Computed values

Compound	Space group	System	Functional	Remark	Result	observed
PdAu$_{2}$I$_{2}$Cl$_{2}$	No. 2	-	HSE	-	theoretical minimum direct energy gap 2.13 eV	-
BiTaO$_{3}$Te	No. 11	-	r²SCAN	-	formation energy -1.97 eV atom⁻¹	-
SrCa$_{2}$F$_{6}$	No. 164	-	DD-RSH-CAM with spin-orbit coupling	-	theoretical difference between the lowest direct and fundamental band gaps (E$_{dir}$ − E$_{g}$) in DD-RSH-CAM 0.18 eV	-
NbS	P-6m2	-	GGA-PBE	-	average volume per atom 15.7 Å3/atom	volume = 15.55 Å³/atom (diffraction)
Cs$_{2}$AuBr	No. 225	-	G0W0 with spin-orbit coupling	-	theoretical band gap E$_{g}$ 5.07 eV	-
SrAs	P-62m	-	GGA-PBE	-	calculated density 4.31 g/cm³; E$_{hull}$ (compound itself excluded from the hull) -28 meV/atom; cohesive energy E$_{c}$ 3.38 eV atom⁻¹; total density of states (TDOS) at E$_{F}$ 0.02 per eV per atom	-
KMo$_{2}$Br$_{7}$	No. 42	-	HSE	-	average volume per atom 31.3 Å3/atom	-
Cr2Ru2C	P63/mmc	-	r²SCAN	-	net spin moment 0.00 Bohr magnetons per atom	-
Rb$_{2}$NaHoF$_{6}$	No. 87	-	HSE	4f levels left out	theoretical band gap E$_{g}$ 9.02 eV	-
TcMn$_{6}$Ir$_{6}$	No. 63	-	r²SCAN	-	net spin moment 0.00 Bohr magnetons per atom	-
Ag3CuI4	P-43m	-	HSE	-	average volume per atom 34.1 Å3/atom	-
TlCr$_{4}$VS$_{8}$	No. 12	-	r²SCAN	-	calculated density 4.59 g/cm³; E$_{hull}$ (compound itself excluded from the hull) 15 meV/atom; cohesive energy E$_{c}$ 4.20 eV atom⁻¹	-
Cs2BaAsI	P63/mmc	-	GGA-PBE	-	average volume per atom 62.3 Å3/atom	-
CaReN$_{3}$	No. 15	-	HSE	-	theoretical band gap E$_{g}$ 2.84 eV	-
LiMgVF$_{7}$	No. 1	-	r²SCAN+U	the magnetic order is undecided	net spin moment 0.10 Bohr magnetons per atom	-
FeSi2	Cmce	-	r²SCAN	-	calculated density 5.08 g/cm³; E$_{hull}$ (compound itself excluded from the hull) -100 meV/atom; cohesive energy E$_{c}$ 4.95 eV atom⁻¹	density = 4.75 g/cm³ (pycnometry)
RbFeBr3	Amm2	-	GGA-PBE	-	formation energy -1.00 eV atom⁻¹	-
Mn$_{3}$Ti$_{5}$O$_{12}$	No. 1	-	r²SCAN+U	-	calculated density 4.58 g/cm³	-
NaBiMn$_{2}$O$_{6}$	No. 148	-	r²SCAN	-	net spin moment 0.00 Bohr magnetons per atom	-
Na4LiF5	C2/m	-	GGA-PBE	-	net spin moment 0.00 Bohr magnetons per atom	-
NaVO2	R-3m	-	GGA-PBE	-	calculated density 4.21 g/cm³; E$_{hull}$ (compound itself excluded from the hull) 49 meV/atom; cohesive energy E$_{c}$ 5.24 eV atom⁻¹; total density of states (TDOS) at E$_{F}$ 0.32 per eV per atom	-
KZnSb	No. 129	-	GGA-PBE	-	calculated density 4.21 g/cm³; E$_{hull}$ (compound itself excluded from the hull) 43 meV/atom; cohesive energy E$_{c}$ 1.92 eV atom⁻¹; total density of states (TDOS) at E$_{F}$ 0.18 per eV per atom	-
TaOs3SiB	P-62m	compare: mixture	GGA-PBEsol	-	GGA-PBEsol atomic volume 12.64 Å3/atom; formation energy calculated with the PBEsol functional -0.438 eV atom⁻¹	-
Zr$_{3}$Fe$_{4}$Ge$_{4}$	No. 71	-	r²SCAN	-	average volume per atom 15.7 Å3/atom	-
CsSe	No. 71	-	r²SCAN	-	formation energy -1.14 eV atom⁻¹	-
NiTi2O5	Cmc21	-	r²SCAN+U	-	net spin moment 0.00 Bohr magnetons per atom	-
LaAc3Fe4O12	Pm	-	PBE+U	-	average volume per atom 12.9 Å3/atom	-
PbPtTe	No. 29	-	r²SCAN	-	net spin moment 0.00 Bohr magnetons per atom	-
MgBe4TeSe4	P21	compare: mixture	LDA	-	V$_{0}$ (LDA) 18.94 Å3/atom; energy of formation ΔE$_{f}$ (DFT-LDA) -0.782 eV atom⁻¹	-
RbYO2	P63/mmc	-	r²SCAN	-	net spin moment 0.00 Bohr magnetons per atom	-
KFeTeO$_{6}$	No. 74	-	r²SCAN+rVV10	-	average volume per atom 13.0 Å3/atom	-
MnBeB	No. 189	-	GGA-PBE	-	shear modulus of elasticity 202 GPa; Young's modulus 480 GPa	-